Simulation summary

* InCu7O4 [P2/m]: SevenNet-0+D3(BJ) (machine-learned potential) (remark: doubtful: it relaxed to a cell whose proportions differ from the given one's by over 8%) bulk modulus 123 GPa
* MoOS [F-43m], +1.8% shear strain between [001] and [110]: PBE (remark: without LO-TO splitting) highest phonon wavenumber at q = 0 (without LO–TO splitting) 387 cm^-1
* CuF2, sheet: HSE06 total magnetic moment per atom 0.33 Bohr magnetons per atom
* Ni: PW91 bulk modulus 196 GPa; vs expt.: bulk modulus = 190 GPa (adiabatic)
* In3P2As [P3m1], -1% (0001) biaxial strain: SevenNet-0 (machine-learned potential) mean atomic volume 27.0 Å3/atom
* TiWAl6 [P4/mmm]: PBEsol mass per unit volume 5.412 g/cm³, mean nearest-neighbour (NN) spacing 2.682 Å, a-axis length 3.793 Å, unit-cell edge length c 8.395 Å, average Ti-site bond length (12 nearest neighbors) 2.777 Å
* WMoO6 [P4mm]: r²SCAN (remark: without LO-TO splitting) highest phonon wavenumber at q = 0 (without LO–TO splitting) 1029 cm^-1
* AlN: PBEsol calculated lowest direct band-gap energy E_dir 3.977 eV; vs expt.: band gap = 6.2 eV (2H, 300 K)
* NaLaCu10 [P6/mmm]: PBEsol mean atomic volume 14.6 Å3/atom
* ordered Hf0.5Zr0.5S2, two-dimensional crystal, εxx = +3.6%, other strain components zero, x ∥ shortest lattice vector: PBE conduction band minimum below the vacuum level 5.15 eV
* GeSi5 [Pm], under +1.2% shear between [010] and [001]: GFN1-xTB (tight binding) (remark: doubtful: the gap is so narrow that the bands may be inverted) conduction-band effective mass 0.34 m_0
* GaNiO3 [R-3]: PBEsol (remark: not the ground state) mass per unit volume 6.267 g/cm³, mean nearest-neighbour (NN) spacing 1.924 Å, a-axis length 4.947 Å, unit-cell edge length c 13.23 Å, average Ni-site bond length (6 nearest neighbors) 1.945 Å
* Zr2AgNi [P4/mmm]: PBE electronic DOS in a window of about ±0.2 eV centered on the Fermi energy 1.069 states/eV per atom, ⟨vF⟩ 3.941 10⁵ m/s
* fcc Ru: LDA bulk modulus 358 GPa; vs expt.: Ru (P63/mmc): bulk modulus = 320.8 GPa (298 K, isothermal)
* Fe4Co3Ni [P4/mmm]: MACE-MPA-0 (machine-learned potential) isotropic shear modulus μ (Hill approximation) 87.71 GPa, Young's modulus (Voigt–Reuss–Hill average) 229.1 GPa, second-order elastic constant C11 351.8 GPa, second-order elastic constant C12 72.09 GPa, second-order elastic constant C13 167.1 GPa, second-order elastic constant C33 252.9 GPa
* PbCaTi2O6 [I-42m]: PBE ΔHf -2.71 eV per atom
* LiSbTe2 [R-3m]: PBEsol second-order elastic constant C33 49.74 GPa, second-order elastic constant C44 22.32 GPa, VRH Poisson's ratio 0.243, longitudinal wave speed cL in a polycrystal 3.322 km s⁻¹, polycrystalline shear wave velocity 1.936 km s⁻¹, Debye temperature from elastic constants 212.2 K
* AlCu [R-3m], +1.2% [0001] uniaxial strain: EAM (force field) lowest optical phonon frequency at Γ (imaginary shown as negative) 156.5 cm^-1
* ordered Sn0.75Si0.25Se2 [Pmmm]: PBE mean atomic volume 27.2 Å3/atom
* Cu4MgPb [P-6m2], at 10 GPa: PBEsol mean atomic volume 13.8 Å3/atom
* wurtzite MnN: PET-OMat-S (machine-learned potential) mean atomic volume 10.1 Å3/atom
* Ge2CO6 [C2]: PBEsol a-axis length 7.688 Å, lattice parameter b 4.941 Å, unit-cell edge length c 5.276 Å, mass per unit volume 4.197 g/cm³, mean nearest-neighbour (NN) spacing 1.547 Å, ∠(a, c) of the conventional cell 90.23 deg
* aurostibite (AuSb2): LDA (remark: without LO-TO splitting) highest phonon wavenumber at q = 0 (without LO–TO splitting) 164 cm^-1
* Rb4GeS4 [P-43m]: vdW-DF2 conduction-band effective mass 0.40 m_0
* rock-salt HfC, +1% (001) biaxial strain: PBE+SOC electronic DOS in a window of about ±0.2 eV centered on the Fermi energy 0.136 states/eV per atom
* trigonal Te, +0.5% (10-10) biaxial strain: PBEsol+D3 calculated band gap 0.00 eV; vs expt.: unstrained Te (hexagonal, P3121): band gap = 0.34 eV
* hexagonal Lu2O3: PBE energy relative to the Ia-3 phase 94.33 meV/atom
* rhombohedral LaGaO3: SevenNet-l3i5 (machine-learned potential) mean atomic volume 12.2 Å3/atom; vs expt.: volume = 11.91 Å³/atom (diffraction)
* VF2 [P42/mnm], +1% biaxial strain in the (001) plane: revPBE+U reciprocal of the direction-averaged inverse hole effective mass 3.166 m_0, largest single-site spin moment (m_max) 2.518 Bohr magnetons
* PtSTe [P3m1]: LDA mean atomic volume 19.7 Å3/atom
* ZnGeN2 [P-6m2]: PBE+D3(BJ) mean atomic volume 12.9 Å3/atom; vs expt.: ZnGeN2 (Pna21): volume = 11.40 Å³/atom (diffraction)
* ZrVMnOs [F-43m]: PET-OMat-S (machine-learned potential) ΔHf -0.24 eV per atom